Computed values

Formula	Space group	System	Theory	Remark	Result	observed
CoAsO4	#30	neutral Co-on-As antisite defect, 48-atom cell	r²SCAN	-	average displacement of first-nearest-neighbor atoms away from the defect site 0.039 angstrom; maximum displacement of a host atom from its unrelaxed position 0.070 angstrom	-
Pb2ZrTiO6	Cm	N substituting for O (next to 2 Zr), 1 in 18	r2SCANh	-	calculated energy gap between occupied and unoccupied states 1.488 eV; net spin magnetic moment per cell 1 μB; maximum local spin moment 0.708 μB	-
Cs2PbF2Cl2(100)	#139	7.3 Å film	HSE06	-	valence band maximum below the vacuum level 5.8 eV	-
PbSnSTe	Cm	(010) surface, 4.3 Å film	LDA	-	calculated minimum vertical band gap 1.302 eV	-
SrNiCuGa	#160	-	rev-vdW-DF2	-	N(E) within ~0.4 eV of EF 0.549 states/eV per atom	-
Zr5P2Se4	#12	Hf-for-Zr substitution (site 1 of 3), 1 in 15	rVV10	-	N(E) within ~0.4 eV of EF 0.371 states/eV per atom	-
Ag4Cu2Ni3	Cm	-	r²SCAN	-	ρ 9.875 g cm⁻³; average nearest-neighbor distance 2.524 angstrom; a-axis lattice constant 9.640 angstrom; lattice parameter b 2.801 angstrom; lattice parameter c 9.759 angstrom; conventional-cell β 110.3 degrees	-
La2Au3AgSi4	#115	neutral missing Si atom (site 2 of 3), 30-atom cell, from the pure elements	HSE06	doubtful: it includes the strain energy of another functional's geometry	E_form 0.1 eV	-
AgAuIn4	#97	-	r²SCAN	-	excess enthalpy over a mechanical mixture of I4/mcm AgIn2 and I4/mcm AuIn2 -7.140 meV/atom	-
In2PSb	#164	neutral missing P atom (site 1 of 2), 36-atom cell, from the pure elements	HSE06	doubtful: it includes the strain energy of another functional's geometry	E_form 0.7 eV	-
copper palladium nitride	#221	Pb-for-Pd substitution, 1 in 8	r²SCAN	-	N(E) within ~0.4 eV of EF 0.187 states/eV per atom	-
W2P3	#12	Se-for-P substitution (site 1 of 3), 1 in 18	r2SCAN+SOC	doubtful: it includes the strain energy of another functional's geometry	substitution energy 0.4 eV	-
V5Ga3	#69	neutral missing Ga atom (10-fold site), 32-atom cell	r²SCAN	-	average displacement of first-nearest-neighbor atoms away from the defect site -0.072 angstrom; maximum displacement of a host atom from its unrelaxed position 0.155 angstrom	-
Y2Ir3Ga	#166	neutral Ir-on-Y antisite defect, 48-atom cell	r²SCAN	-	N(E) within ~0.4 eV of EF 0.627 states/eV per atom	-
Hf2Ta2Te3SSe4	#8	-	vdW-DF3-opt2	doubtful: it includes the strain energy of another functional's geometry	excess enthalpy over a mechanical mixture of P2/m HfTaS2Se2 and P2/m HfTaTe2Se2 4.753 meV/atom	-
La2YNi	#62	-	MACE-MPA-0 (machine-learned potential)	-	ΔHf -0.2 eV/atom	-
orthorhombic tungsten diphosphide	-	Na-for-W substitution, 1 in 12	HSE06	-	substitution energy 3.4 eV	-
RbNaS	#129	-	PET-OMAD-S (machine-learned potential)	-	cell volume per atom 27 A^3/atom	volume 27.78 Å³/atom (diffraction)
BiSbSeTe2	-	free-standing 2D crystal	HSEsol	-	valence band maximum below the vacuum level 5.6 eV	-
CaMg2MnSe4	#69	As-for-Se substitution (next to 1 Ca, 4 Mg and 1 Mn), 1 in 16	LDA	-	calculated widest DOS gap near the Fermi level EF 0.499 eV; calculated energy gap between occupied and unoccupied states 0.021 eV	-
LaAuZn2Ge	I4mm	(100) surface, 4.2 Å film	AM05	-	calculated band gap Eg 0.0 eV	-
tetragonal palladium(II) sulfide	-	Cr-for-Pd substitution (site 2 of 3), 1 in 16	r²SCAN	-	a-axis lattice constant 6.494 angstrom; lattice parameter c 6.628 angstrom; average distance from the impurity site to the 4 nearest atoms 2.401 angstrom; change in cell volume per atom 0.515 %	-
Pb4SSe2Te(11-20)	#160	10.8 Å film	revTPSS	doubtful: it includes the strain energy of another functional's geometry	surface formation energy 0.4 J/m²	-
Ca2LaBiO6	R-3	(11-20) surface, 12.0 Å film	PBEsol+D3(BJ)	-	valence band maximum below the vacuum level 5.4 eV	-
AuSnBi2	#59	-	optB88-vdW	doubtful: it includes the strain energy of another functional's geometry	ΔHf 0.1 eV/atom	-
AgCoF4(010)	#65	7.2 Å film	PBEsol+U	not the ground state	total magnetic moment per atom 0.7 Bohr magnetons per atom	-
CoPd	R-3m	(10-11) surface, 9.1 Å film	LDA	-	total magnetic moment per atom 1.0 Bohr magnetons per atom	-
Hf3Nb3SnSi	#148	-	WC	-	calculated band gap Eg 0.0 eV	-
BaCaZnSe3	#63	-	PBEsol	-	calculated widest DOS gap near the Fermi level EF 1.701 eV; calculated energy gap between occupied and unoccupied states 1.701 eV	-
Hf2VS4Se2	C2/m	sheet, 2 layers	r2SCAN+rVV10	-	N(E) within ~0.2 eV of EF 0.175 states/eV per atom; spin polarization around the Fermi energy 81.54 %; maximum local spin moment 1.159 μB	-
Rh6CuAl5(010)	#65	18.8 Å film	r2SCAN+D3(BJ)-ATM	-	surface formation energy 2.5 J/m²	-
ScHfTi2Sb2(100)	#107	5.9 Å film	r2SCAN+SOC	-	N(E) within ~0.2 eV of EF 1.456 states/eV per atom	-